First-principles data

* rhombohedral In2Ga3P4As (space group No. 160): PET-OMat-S (machine-learned potential) mean atomic volume 24 Å³/atom
* half-Heusler VFeSb, uniaxial strain ∥ [001]: +1.5%: PET-OMat-S (machine-learned potential) mean atomic volume 16 Å³/atom
* cubic cesium rubidium telluride (CsRbTe) (space group No. 216): r2SCAN+rVV10 mean atomic volume 55 Å³/atom
* cubic LaFeO3 (space group Pm-3m): HSE06 mean atomic volume 12 Å³/atom [measured: LaFeO3 (Pnma): volume = 12.14 Å³/atom (275 K, diffraction)]
* orthorhombic W-Ru-Al compound WRu4Al3 (space group No. 47): SCAN mean atomic volume 13 Å³/atom
* trigonal scandium indium nitride (Sc2InN3) (space group No. 164), biaxial ε_∥ = -1.2%, (0001) plane: PET-MAD-S 1.6 (machine-learned potential) mean atomic volume 11 Å³/atom
* monoclinic In2GaAlAs3P (space group No. 8), biaxial ε_∥ = -1%, (001) plane: PBEsol mean atomic volume 24 Å³/atom
* monoclinic Ag2Br3Cl (space group No. 6): rev-vdW-DF2 mean atomic volume 27 Å³/atom
* cubic barium arsenide (Ba4As) (space group No. 221): PBEsol mean atomic volume 53 Å³/atom
* hexagonal sodium thallium sulfide (NaTlS2) (space group No. 187): PBEsol mean atomic volume 26 Å³/atom
* cubic Pd-Ag-Zn compound Pd2AgZn (space group No. 225): r²SCAN mean atomic volume 15 Å³/atom
* WMoS4 (space group P-6m2), -2% uniaxial strain along [11-20]: GFN1-xTB (tight binding) (remark: doubtful: it relaxed to a cell whose proportions differ from the given one's by over 8%) mean atomic volume 17 Å³/atom
* orthorhombic Nb-Pd compound Nb2Pd (space group No. 69), biaxial ε_∥ = -1%, (100) plane: HSE12s mean atomic volume 16 Å³/atom
* WC-type niobium nitride (space group No. 187): HSE06 mean atomic volume 11 Å³/atom [measured: volume = 10.44 Å³/atom (diffraction)]
* tetragonal lanthanum nickel antimonide (LaNiSb2) (space group No. 129), biaxial ε_∥ = +0.5%, (110) plane: HSE06 mean atomic volume 24 Å³/atom
* Ta2CSb (space group P63/mmc): mBEEF mean atomic volume 15 Å³/atom